Calculated properties

When InGaAlAs3 in Cm is calculated with PBE0@PBE, the computed Eg is 1.94 eV.
We ran WC on SrSnO3 in Imma and found that its computed Eg is 1.87 eV. In experiments on SrSnO3 (Pnma), the optical gap is 3.88 eV (298 K, direct allowed transition, undoped, UV-visible absorption).
When ordered Sn0.25Si0.75O2 in R3m is calculated with DFT-HSE06, the computed Eg is 5.06 eV.
We ran DFT (LDA) on La4MnOS6 in P63mc (remark: not the ground state) and found that its computed Eg is 1.26 eV.
We ran PBE0@PBE on Nb2O5 (diniobium pentoxide) in Pbam and found that its computed Eg is 5.19 eV. As measured, Nb2O5 (phase not stated) has a band gap of 3.49 eV.
We ran HSEsol on a freestanding sheet of tin magnesium oxide SnMgO2 (+3% uniaxial strain along the shortest lattice vector, other dimensions fixed) and found that its computed Eg is 3.29 eV.
We ran GW (G0W0@PBE) on zinc-blende Si0.5Ge0.5 (+1.12% shear deformation between [110] and [001]) and found that its computed Eg is 0.96 eV. As measured, Si0.5Ge0.5 (alloy, amorphous) has an optical gap of 1.45 eV (film, hydrogenated a-Si,Ge:H, about 50 at.% Ge, glow discharge, Tauc plot).
We ran DFT-PBE on CoNiGe2 in Pmc21 (+1.5% biaxial strain in the (100) plane) and found that its computed Eg is 0.00 eV.
When Li8PbO6 (octalithium plumbate) in R-3 (-3% (11-20) biaxial strain, out-of-plane dimension fixed) is calculated with HSE06@PBE, the computed Eg is 4.39 eV.
We ran HSE06@PBE on ordered Mg0.25Zn0.75O in P3m1 (+1.5% (0001) biaxial strain) and found that its computed Eg is 2.80 eV. In experiments on Mg0.25Zn0.75O (alloy, wurtzite, P63mc), the band gap is 3.8 eV (film, 300 K, optical absorption).
When CO2 (carbon dioxide) in C2/c is calculated with DFT-r2SCAN, the computed Eg is 7.61 eV.
We ran PBE+rVV10L on GaTaCSn in P3m1 (under an applied pressure of 1.5 GPa) and found that its computed Eg is 0.00 eV.
When the zirconium tantalum carbide ZrTa4C5 in R-3m (-2% (0001) biaxial strain) is calculated with DFT-PBE, the computed Eg is 0.00 eV.
When a freestanding sheet of magnesium copper chloride MgCuCl4 is calculated with DFT-PBEsol, the computed Eg is 0.00 eV.
When rutile MgF2 in P42/mnm is calculated with GW (G0W0@PBE), the computed Eg is 11.50 eV. In the lab, it shows a band gap of 12.4 eV (reflectance).
When c-boron monophosphide is calculated with DFT-PBEsol, the computed Eg is 1.12 eV. In the lab, it shows a band gap of 2.02 eV.
When the magnesium indium aluminum oxide MgInAlO4 in R3m is calculated with DFT-HSE06, the computed Eg is 4.30 eV.
We ran HSEsol on the lanthanum lutetium scandium oxide La2LuScO6 in Pm and found that its computed Eg is 4.85 eV.
We ran HSE06@PBE on alpha-quartz SiO2 in P3221 and found that its computed Eg is 7.67 eV. As measured, it has a band gap of 9.0 eV (quartz, approximate).
We ran HSE06@PBE on MgZnSn2O6 in R3 (on the lattice of MgZnGe2O6) and found that its computed Eg is 4.72 eV.
We ran DFT-PBEsol on AuCuSn2 in P-3m1 (+2.4% uniaxial strain along [0001]) and found that its computed Eg is 0.00 eV.
When the tin magnesium oxide Sn5MgO6 in P4mm (+2.25% (001) biaxial strain) is calculated with HSE06@PBE, the computed Eg is 1.29 eV.
When the cesium gold indium bromide Cs2AuInBr6 in Fm-3m is calculated with DFT-PBEsol, the computed Eg is 0.00 eV.
When Ti3SiGe4 in P-43m (at the lattice parameters of Sn3SiGe4) is calculated with DFT-r2SCAN, the computed Eg is 0.00 eV.